Crystal	Space group	System	Method	Remark	Result	measured
PbBi2Te2Se2	P2/m	-	rev-vdW-DF2	-	formation energy -0.33 eV per atom	-
Co2NiAg	I4/mmm	(100) surface, 7.1 Å film	PBEsol	-	mean distance to the nearest neighbour 2.406 Å; distance between the film's outermost nuclei 6.069 Å; shortest distance between two atoms 2.313 Å	-
MgGa5O8	F-43m	-	SevenNet-0 (machine-learned potential)	-	formation energy -1.92 eV per atom	-
fergusonite LaNbO4	C2/c	-	r2SCAN	-	calculated widest gap near the Fermi level 4.112 eV; calculated gap between filled and empty levels 4.112 eV	band gap = 4.35 eV (monoclinic fergusonite, powder, UV-vis diffuse reflectance)
Fr2NaTlF6	Fm-3m	neutral Tl vacancy, 40-atom cell	PBEsol	doubtful: the cell's symmetry or starting geometry may have kept it from a lower structure	largest spin moment on one atom 0.323 μB	-
TiBi2	Fddd	(010) surface plane, film thickness 7.6 Å	PBEsol	-	density of states within about 0.2 eV of the Fermi level 0.835 states/eV per atom	-
DyH2	Fm-3m	(110) surface, 3.7 Å film	mBEEF	-	density of states within about 0.2 eV of the Fermi level 1.069 states/eV per atom; spin polarisation near the Fermi level -76.22 %; largest spin moment on one atom 4.349 μB	-
TaNi2Al3	P4/mmm	-	SevenNet-l3i5 (machine-learned potential)	-	volume 13.5 Å³ per atom	-
LaZrCu	Cmcm	-	r2SCAN+D3(BJ)	-	formation energy -0.03 eV per atom	-
Pt3S2Se2Te2	P3m1	-	r2SCAN+D3(BJ)	-	lattice constant a 3.786 Å; lattice constant c 15.33 Å	-
In5GaAs2Sb4	P1	point defect Ga_Sb^0 (site 4 of 4), 36-atom supercell	r2SCAN	-	mean outward shift of the defect site's first shell of neighbours -0.159 Å; largest shift of a host atom 0.259 Å	-
A15 Nb3Ge	Pm-3n	Fe substituting for Nb, 1 in 24	r2SCAN+rVV10	-	density of states within about 0.4 eV of the Fermi level 0.940 states/eV per atom	-